Formula & Symmetry & Case & Method & Result & experimental value \\
\hline
V$_4$Ti$_2$H$_{13}$ & Amm2 & species: H2, start: crystal & DFT-r2SCAN & first-step weight loss due to H$_2$ release 0.32 % & - \\
rhombohedral YOF & R-3m & - & r²SCANh & calculated minimum direct energy gap 6.38 eV; D$_{calc}$ 5.26 g cm⁻³; energy relative to competing phases -29 meV atom⁻¹ & band gap 7.2 eV (powder), density 5.23 g/cm³ (rhombohedral, powder, X-ray density, X-ray diffraction) \\